Calculated properties

## Cr5BSi3 in P6_3/mcm, Ge on the Si site, 1 in 12
mBEEF results
mean density of states in a window of roughly ±0.4 eV centred on EF: 0.581 states/eV per atom
spin polarization ratio near the Fermi energy: 2.40 %
total spin magnetic moment of the cell: 20.78 Bohr magnetons
maximum local spin moment: 1.379 Bohr magnetons

## IrNi in R-3m
vdW-DF results
calculated band-gap energy: 0.00 eV

## Rb4Sr8Bi4O19F in Fmmm
BEEF-vdW results
remark: doubtful
maximum local spin moment: 0.024 Bohr magnetons

## OsHCl6 in C2/m, Mn on the Os site, 1 in 4
rVV10 results
total spin magnetic moment of the cell: 0.974 Bohr magnetons
maximum local spin moment: 2.570 Bohr magnetons

## Cu5Zn4Sn in P4/mmm
MACE-MPA-0 (machine-learned potential) results
V/N: 14.1 Å3/atom

## Pt2CuAl in Pmmm, Zn on the Cu site, 1 in 8
HSE results
mean density of states in a window of roughly ±0.4 eV centred on EF: 0.178 states/eV per atom

## Ga3AlN2As2 in Pm, neutral Al vacancy, 32-atom cell, from the pure elements
rMS-RPBEl results
remark: doubtful: it includes the strain energy of another functional's geometry
E_form: 1.10 eV

## RbNaMgO2 in C2/c
r²SCAN results
V/N: 15.8 Å3/atom

## CaRhN in P4_2/mmc, neutral N vacancy, 24-atom cell
GGA-PBEsol results
mean density of states in a window of roughly ±0.4 eV centred on EF: 0.625 states/eV per atom

## CuNi3Sn2Sb in Cm, (010) surface plane, 8.0 Å film
SevenNet-l3i5 (machine-learned potential) results
surface energy per unit area: 1.02 J/m^2

## Sc2TiGa9 in P4/mmm, neutral antisite Ti on the Ga sublattice (site 3 of 4), 24-atom cell, from the pure elements
BEEF-vdW results
remark: doubtful: it includes the strain energy of another functional's geometry
E_form: 0.34 eV

## Ba6Au2Al in Fmmm
GGA-PBEsol results
V/N: 39.9 Å3/atom

## Zr6Al2P in P-62m, (10-10) surface, 19.5 Å film
DFT-LDA results
vacuum work function: 3.94 eV

## ordered LaPd2In0.5Al0.5 in P-3m1, (10-10) surface plane, 7.8 Å film
MS1 results
remark: doubtful: it includes the strain energy of another functional's geometry
surface energy per unit area: 1.35 J/m^2

## Ca2Ag3Ga4Al in P-4m2, neutral Ca vacancy, 30-atom cell, from the pure elements
r²SCAN results
E_form: 3.23 eV

## Mo3VTe8 in P-6m2
r2SCAN+rVV10 results
calculated electronic gap between occupied and empty levels: 0.128 eV

## wolframite NiWO4
HSE results
remark: not the ground state
calculated widest band gap in the vicinity of the Fermi level: 3.636 eV
calculated electronic gap between occupied and empty levels: 3.636 eV
maximum local spin moment: 1.757 Bohr magnetons
experiment: band gap 3.0 eV (monoclinic wolframite, powder, 300 K, optical absorption), ordered moment 2.25 μB (for Ni, by neutron diffraction, on a single crystal)

## TaNbVWTe8 in Cm
r2SCAN+rVV10 results
formation energy from the elements: -0.35 eV per atom

## NiAg11Sn4 in Pmm2
r²SCAN results
lattice constant a: 4.755 Å
b-axis length: 5.882 Å
unit cell dimension c: 10.46 Å

## NiGe4 in P4/nbm, (101) surface plane, 3.8 Å film
N12 results
remark: doubtful
mean density of states in a window of roughly ±0.2 eV centred on EF: 0.559 states/eV per atom

## Ba3V2O8 in R-3m, Mg substituting for V, 1 in 4
GGA-PBEsol results
total spin magnetic moment of the cell: 3 Bohr magnetons
maximum local spin moment: 0.694 Bohr magnetons

## PbGeI4 in C2/m, atomically thin sheet, 1 layer
HSE results
electron effective mass: 0.25 m₀

## CuAlSSe in Cc, (010) surface plane, 7.6 Å film
r²SCAN results
calculated minimum direct band gap: 2.160 eV

## ordered Cd0.5Hg0.5S0.25Se0.75 in P3m1, (11-20) surface plane, 10.7 Å film
HSE results
VBM depth below vacuum: 6.11 eV